Calculated properties

Te (tellurium) (space group C2) by DFT-LDA → volume per atom 31.0 Å^3/atom; vs expt.: Te (P3121): volume 33.99 Å³/atom (diffraction)
HfNb2N (space group P4/nmm) by TM → volume per atom 14.9 Å^3/atom
rubidium lithium mercury fluoride RbLiHgF6 (space group P312) by DFT (PBEsol) → volume per atom 17.3 Å^3/atom
titanium ruthenium vanadium nitride TiRuV2N4 (space group P3m1) by HSE06 hybrid DFT → volume per atom 10.3 Å^3/atom
ordered Au2AgZn0.5Cd0.5 (space group I4/mmm), [110] axis strained uniaxially by +1% by r2SCAN meta-GGA → volume per atom 17.3 Å^3/atom
CdZn5S4Te2 (space group P3m1) by r²SCANh → volume per atom 23.4 Å^3/atom
CuTe2S (space group Cm) by HSE06 hybrid DFT → volume per atom 24.6 Å^3/atom
HfSnS2Se2 (space group Pm) by r²SCAN+rVV10 → volume per atom 24.6 Å^3/atom
TiMo2SiC4 (space group P3m1) by HSE06 hybrid DFT → volume per atom 11.9 Å^3/atom
barium zinc silicide BaZnSi (space group P-6m2) by PET-OMat-S (machine-learned potential) → volume per atom 27.3 Å^3/atom; vs expt.: BaZnSi (P63/mmc): volume 26.90 Å³/atom (diffraction)
Sc2Si4O11 (space group P-1) by r²SCAN+D3(BJ) → volume per atom 14.3 Å^3/atom
ordered Mg0.5Zn0.5S0.75Se0.25 (space group P3m1), [11-20] axis strained uniaxially by +1% by r2SCAN meta-GGA → volume per atom 22.0 Å^3/atom
Y2ZnIn intermetallic (space group P4/mmm), [001] axis strained uniaxially by +2.4% by r2SCAN meta-GGA → volume per atom 24.6 Å^3/atom
ThSi2-type yttrium disilicide, [100] axis strained uniaxially by +1.5% by HISS → volume per atom 19.0 Å^3/atom; vs expt.: unstrained YSi2 (P6/mmm): volume 17.71 Å³/atom (diffraction)
MgCd3S4 (space group P3m1) by PBEsol+D3(BJ) → volume per atom 23.8 Å^3/atom
ordered In0.5Ga0.5Te (space group P3m1) by DFT-LDA → volume per atom 31.6 Å^3/atom
barium platinum phosphide Ba4PtP (space group P2/m), +1% isotropic strain within the (010) plane by DFT (PBEsol) → volume per atom 46.3 Å^3/atom
barium gallium niobium oxide Ba2GaNbO6 (space group Fm-3m), +3% isotropic strain within the (111) plane by optB88-vdW → volume per atom 14.2 Å^3/atom
Nb5WC3 (space group P3m1) by rMS-RPBEl → volume per atom 13.8 Å^3/atom
SrNiAuCd intermetallic (space group R3m), +4.5% isotropic strain within the (11-20) plane by DFT-LDA → volume per atom 22.9 Å^3/atom
indium gallium aluminum antimonide InGa4Al2Sb7 (space group R3m) by DFT (PBEsol) → volume per atom 29.6 Å^3/atom
InGa4N3Sb2 (space group R3m) by DFT (PBEsol) → volume per atom 17.4 Å^3/atom
HfSi3C4 (space group P-4m2) by DFT (PBEsol) → volume per atom 11.6 Å^3/atom
Ba2CaSeO6 (space group Fm-3m) by DFT (PBEsol) → volume per atom 13.6 Å^3/atom
aluminum rhodium nickel carbide AlRh2NiC (space group P4/mmm) by MACE-MPA-0 (machine-learned potential) → volume per atom 12.1 Å^3/atom
Cs5F4Cl (space group C2/m) by r2SCAN meta-GGA → volume per atom 30.0 Å^3/atom
ordered Sc0.25In0.5Al0.25N (space group Cmmm), [001] axis strained uniaxially by -3% by DFT (PBEsol) → volume per atom 11.1 Å^3/atom
CsSnH (space group P21/m) by vdW-DF-C09 → volume per atom 31.7 Å^3/atom
cobalt nickel boride CoNiB2 (space group Amm2), pressurized to 4 GPa by HSE12s → volume per atom 7.5 Å^3/atom
ordered K0.5Na0.5Mg0.25Zn0.75P (space group Fmm2), [100] axis strained uniaxially by +1% by r2SCAN meta-GGA → volume per atom 21.7 Å^3/atom
1T-PtS2 (space group P-3m1) by SevenNet-l3i5+D3(BJ) (machine-learned potential) → volume per atom 17.7 Å^3/atom; vs expt.: volume 18.26 Å³/atom (diffraction)
Ta2WGe2Si4 (space group C222) by DFT-LDA → volume per atom 14.3 Å^3/atom